According to optB88-vdW, a S substitutional on N in CrMo₂CN₂ (No. 187) (site fraction 1/8) (remark: doubtful: it includes the strain energy of another functional's geometry) has a substitutional energy of 1.24 eV.

According to HSE06, the U₂N₂Te(101) surface (No. 139) (slab thickness = 7.3 Å) (remark: doubtful) has a theoretical band gap of 1.34 eV.

At the r2SCAN level, Al₄Se₃S₂ (No. 12) shows a theoretical band gap of 0.00 eV.

At the r2SCAN level, the (100) surface of MgLaNO (Pca21) (5.7 Å film) shows an ionization potential (IP) of 3.43 eV.

According to HISS, the Zr₂S₃(112̄0) surface (No. 148) (slab thickness = 12.3 Å) (remark: doubtful: it includes the strain energy of another functional's geometry) has an E_surf of 0.81 J m⁻².

At the HSE06 level, the BaRhCu₂(112̄0) surface (No. 160) (slab thickness = 4.3 Å) (remark: doubtful: it includes the strain energy of another functional's geometry) shows an E_surf of 0.87 J m⁻².

According to r2SCAN, a Cu substitutional on Mg in åkermanite (Ca₂MgSi₂O₇) (site fraction 1/4) (remark: doubtful) has a theoretical maximum gap around the Fermi energy of 2.281 eV. Measurements on undoped Ca2MgSi2O7 (P-421m) find an optical gap of 7.0 eV (roughly, between 10 K and room temperature, from the excitation spectra of Eu²⁺).

At the r2SCAN+SOC level, the (11-20) surface of Ga4AlN2P3 (R3m) (3.6 Å film) shows an ionization potential (IP) of 5.99 eV.

At the PBEsol level, a (001) film of RuFeIr₃ (≈10-Å-thick layer, indices in the ordered crystal's lattice basis) shows an average DOS within approximately ±0.2 eV of the Fermi level of 1.142 states/eV per atom, a spin polarization P close to the Fermi level of 3.62 % and a maximum atom-resolved spin moment of 2.051 μ_B.

At the r2SCAN+D3(BJ) level, Bi₄Sb₂SeTe₈ (No. 156) shows an a-axis length of 4.330 Å and a unit-cell edge length c of 30.91 Å.

At the BEEF-vdW level, Zr₄Ag (No. 87) shows an average DOS within approximately ±0.2 eV of the Fermi level of 1.070 states/eV per atom.

At the r2SCAN level, a neutral Se monovacancy in La₃PSe₂ (No. 164) (supercell of 24 atoms) shows an average outward displacement of the defect's nearest neighbors of 0.010 Å and a largest host-atom relaxation distance of 0.033 Å.

At the SevenNet-0 (machine-learned potential) level, ordered ScTiNi₄Al₀.₅Ga₁.₅ (No. 8) shows a modulus of rigidity (Hill average) of 36.14 GPa, a Hill-averaged Young's modulus of 99.58 GPa, a maximum zone-centre vibrational frequency of the computational cell of 327.4 cm-1, an E_mix (ref. ScTiNi₄Al₂ and ScTiNi₄Ga₂, both P6̄m2) of -0.995 meV atom⁻¹, a Poisson's ratio (Voigt–Reuss–Hill average) of 0.378 and a speed of sound (longitudinal, polycrystalline) of 5.273 km s⁻¹.

At the PBEsol level, Mo₄CoGaSe₇S (No. 160) shows a net magnetic moment μ of 0.14 Bohr magnetons per atom.

According to r2SCAN, a neutral Mg monovacancy (14-fold site) in Mg₄Rh₂AuCu (No. 166) (supercell of 32 atoms) has an average DOS within approximately ±0.4 eV of the Fermi level of 0.349 states/eV per atom.

At the MACE-MPA-0 (machine-learned potential) level, CeTi₂O₆ (No. 162) (remark: without LO-TO splitting) shows a highest optical phonon frequency at Γ of 667 cm-1.

According to r2SCAN, NiAg₆Zn (No. 123) has an average DOS within approximately ±0.4 eV of the Fermi level of 0.380 states/eV per atom.

At the BEEF-vdW level, MnTe₂S₆ (No. 12) shows a maximum atom-resolved spin moment of 2.844 μ_B.

According to r2SCAN, the Ta₂Mo(110) surface (No. 139) (slab thickness = 6.8 Å) has a work function Φ of 4.74 eV.

According to DD-RSH-CAM, a Se substitutional on O (2-fold site) in CuSiO₃ (No. 51) (site fraction 1/18) (remark: not the ground state) has a theoretical energy separation between the highest filled and lowest empty states of 5.683 eV, a cell spin magnetic moment of 6 μ_B and a maximum atom-resolved spin moment of 0.891 μ_B.

At the r2SCAN+D3(BJ) level, a sheet of YInI₆ (No. 5) (layer count 1) shows a formation enthalpy of -1.33 eV/atom.

According to optB88-vdW, the Ti₃TaW₄(100) surface (No. 35) (slab thickness = 7.9 Å) has an average DOS within approximately ±0.2 eV of the Fermi level of 1.203 states/eV per atom.

According to r2SCAN, the FeRh₂Co(100) surface (No. 119) (slab thickness = 3.6 Å) (remark: doubtful: it includes the strain energy of another functional's geometry) has an E_surf of 2.19 J m⁻².

According to r2SCAN, Tl4Cr2F2I3Cl3 (C2) has a ⟨dNN⟩ for Cl of 2.412 Å and a ⟨dNN⟩ for I of 3.054 Å.